Ca4Bi2As (I4/mcm)
functional: DFT (PBE)
cell volume per atom: 31.0 Å³/atom

ScCr2Be6 (R-3m)
functional: r2SCAN meta-GGA
cell volume per atom: 10.8 Å³/atom

AuBr3ClRb (P-1, No. 2)
functional: r2SCAN+rVV10
cell volume per atom: 31.2 Å³/atom

Cs2GaH3 (P63mc, No. 186)
functional: HSEsol
cell volume per atom: 24.9 Å³/atom

AgF5NiPd (Pm, No. 6)
functional: r2SCAN+U
cell volume per atom: 13.5 Å³/atom

chloryl fluoride (Cm, No. 8)
functional: r2SCAN+rVV10
cell volume per atom: 16.6 Å³/atom

BaMn2CmO6 (P4/mmm)
functional: r2SCAN+U
cell volume per atom: 11.8 Å³/atom

GaGeMn2Th (P4/nmm, No. 129)
functional: r2SCAN meta-GGA
cell volume per atom: 19.1 Å³/atom

Se2TeTh (P21/m, No. 11)
functional: r2SCAN+rVV10
cell volume per atom: 30.8 Å³/atom

AlGaPd2Sr (I4mm, No. 107)
functional: r2SCAN meta-GGA
cell volume per atom: 20.3 Å³/atom

ZrFeCo (Imma)
functional: DFT (PBE)
cell volume per atom: 14.1 Å³/atom

F6GaGd (R-3, No. 148)
functional: r2SCAN+rVV10
cell volume per atom: 13.8 Å³/atom

As2K (C2/m, No. 12)
functional: r2SCAN+rVV10
cell volume per atom: 28.6 Å³/atom

B6MgV2 (R-3m, No. 166)
functional: r2SCAN meta-GGA
cell volume per atom: 8.1 Å³/atom

O6Ra2TaY (Fm-3m, No. 225)
functional: r2SCAN meta-GGA
cell volume per atom: 15.6 Å³/atom

cobalt diperchlorate (R-3, No. 148)
functional: r2SCAN+rVV10
cell volume per atom: 12.5 Å³/atom

BrF5RbRu (P21/m, No. 11)
functional: r2SCAN+rVV10
cell volume per atom: 18.4 Å³/atom

trimanganese carbide (I-4, No. 82), NSP calculation
functional: r2SCAN meta-GGA
cell volume per atom: 8.8 Å³/atom

AsBiPdRb2 (Ama2, No. 40)
functional: r2SCAN meta-GGA
cell volume per atom: 34.6 Å³/atom

HfO6TeZn (P-31c, No. 163)
functional: r2SCANh
cell volume per atom: 11.3 Å³/atom

LaLi3P2 (P-3m1, No. 164)
functional: r2SCAN meta-GGA
cell volume per atom: 17.9 Å³/atom

nitrate of potash (P-421m, No. 113)
functional: DFT (PBE)
cell volume per atom: 15.4 Å³/atom
expt.: KNO3 (R3m): volume 15.04 Å³/atom (123 K, diffraction)

AsClHg3S4 (P63mc, No. 186)
functional: HSE06+D3
cell volume per atom: 23.4 Å³/atom

Be2C9Sc2Ta6 (R-3m, No. 166)
functional: r2SCAN meta-GGA
cell volume per atom: 10.7 Å³/atom

LiNiF4 (I41md)
functional: r2SCAN meta-GGA
cell volume per atom: 10.1 Å³/atom

CdCrTe4Zn2 (I222, No. 23)
functional: r2SCAN+rVV10
cell volume per atom: 29.9 Å³/atom

sulvanite Cu3NbTe4 (P-43m)
functional: HSEsol
cell volume per atom: 25.8 Å³/atom

AlAs2O6Tl (P-3, No. 147)
functional: r2SCAN+rVV10
cell volume per atom: 14.1 Å³/atom

Cr3F9Tl2 (P1, No. 1)
functional: r2SCAN+U
cell volume per atom: 15.0 Å³/atom

NiRhF6 (R-3)
functional: DFT (PBE)
cell volume per atom: 12.5 Å³/atom

I3OP (Pnma, No. 62)
functional: PBE+D3
cell volume per atom: 33.7 Å³/atom

F6FeKPd (P4mm, No. 99)
functional: r2SCAN+U
cell volume per atom: 15.4 Å³/atom